Computed values

Task: estimate the MACE-MPA-0 (machine-learned potential) result for monoclinic HfPd in P21/m.
Answer: V/N 18.7 Å³ per atom

Q: What does DFT (r2SCAN) give for monoclinic AlB2GaN4 in Pm?
A: The V/N is 8.2 Å³ per atom.

Q: What does DFT (PBEsol) give for tetragonal Au2BiIn2Sb in P-4m2?
A: The V/N is 25.2 Å³ per atom.

Task: estimate the r²SCAN+rVV10 result for cristobalite-type AlO4P in I-4 (-2% equibiaxial strain in (001)).
Answer: V/N 14.4 Å³ per atom
In experiments on unstrained AlO4P (P3221), the volume is 12.88 Å³/atom (298 K, diffraction).

Q: What does DFT (r2SCAN) give for ScGaO3 in C2/m?
A: The V/N is 12.2 Å³ per atom.

Task: estimate the DFT (PBEsol) result for PtPdGe4 in P4/mmm.
Answer: V/N 18.0 Å³ per atom

Q: What does DFT (PBEsol) give for monoclinic O2Si in C2?
A: The V/N is 17.2 Å³ per atom.
In the lab, O2Si (P3221) shows a volume of 12.55 Å³/atom (diffraction).

Q: What does DFT (r2SCAN) give for tetragonal InIrRhTi in I-4m2?
A: The V/N is 15.6 Å³ per atom.

Q: What does PET-OMat-S (machine-learned potential) give for Rb2ZrClI3Br2 in Cm?
A: The V/N is 42.1 Å³ per atom.

Task: estimate the SevenNet-0 (machine-learned potential) result for MgZn3Se2Te2 in P3m1.
Answer: V/N 27.7 Å³ per atom

Q: What does DFT (PBEsol) give for monoclinic AlIn3S2Si2 in C2?
A: The V/N is 25.3 Å³ per atom.

Task: estimate the SCAN result for trigonal K6O2S in P-31m (at 3 gigapascals).
Answer: V/N 26.5 Å³ per atom

Task: estimate the HISS result for monoclinic Br2CuF2K2 in C2/m.
Answer: V/N 22.8 Å³ per atom

Q: What does WC give for rhombohedral ordered Ga0.5Al0.5P in R3m (at 3 gigapascals)?
A: The V/N is 19.9 Å³ per atom.

Q: What does AM05 give for LaLuCu2O4 in P-3m1?
A: The V/N is 16.3 Å³ per atom.

Task: estimate the hybrid DFT (HSE06) result for monoclinic AgAu2Cu2 in C2/c.
Answer: V/N 15.5 Å³ per atom

Q: What does hybrid DFT (HSE06) give for trigonal Be3HgTe6Zn2 in P3m1?
A: The V/N is 26.6 Å³ per atom.

Task: estimate the PET-OMAD-S (machine-learned potential) result for trigonal ordered Cd0.5Zn0.5S in P3m1.
Answer: V/N 21.9 Å³ per atom

Task: estimate the PET-OMAD-S (machine-learned potential) result for orthorhombic ordered Ga0.5Al0.5N in Pmmn.
Answer: V/N 8.9 Å³ per atom

Q: What does DFT (PBEsol) give for orthorhombic SeSiZr3 in Cmcm (+1.6% equibiaxial strain in (001))?
A: The V/N is 20.5 Å³ per atom.

Q: What does rigid-ion Morse (force field) give for Al2O4Zn spinel in Fd-3m (-0.5% equibiaxial strain in (001))?
A: The V/N is 9.3 Å³ per atom.
Experimentally, unstrained Al2O4Zn (Fd-3m) has a volume of 9.44 Å³/atom (diffraction).

Q: What does DFT (r2SCAN) give for tetragonal Ag2BaO2 in I41/amd?
A: The V/N is 18.5 Å³ per atom.

Task: estimate the PBEsol+D3 result for trigonal AlF4Ga3S4 in P3m1.
Answer: V/N 18.7 Å³ per atom

Q: What does DFT (PBEsol) give for hexagonal AlCaRh in P-62m?
A: The V/N is 18.6 Å³ per atom.

Q: What does PET-OMat-S (machine-learned potential) give for ZrPd6Pt2 in Immm?
A: The V/N is 15.8 Å³ per atom.

Task: estimate the hybrid DFT (HSE06) result for orthorhombic Li3O4Rh in Cmmm (remark: not the ground state).
Answer: V/N 8.7 Å³ per atom

Task: estimate the HSEsol result for tetragonal AuLi2PSe4 in I-42m.
Answer: V/N 22.2 Å³ per atom

Task: estimate the PET-OMAD-S (machine-learned potential) result for Ti2NbCN2 in Imm2.
Answer: V/N 9.9 Å³ per atom

Task: estimate the SCAN+rVV10 result for tetragonal Mo7Ti in P4/mmm.
Answer: V/N 15.5 Å³ per atom

Task: estimate the rVV10 result for SnS2 in R-3m (-0.8% biaxial strain in the (0001) plane).
Answer: V/N 23.4 Å³ per atom

Q: What does BEEF-vdW give for WC-type SeZr?
A: The V/N is 20.4 Å³ per atom.

Q: What does hybrid DFT (HSE06) give for trigonal CaSr2Te3 in P-3m1?
A: The V/N is 35.8 Å³ per atom.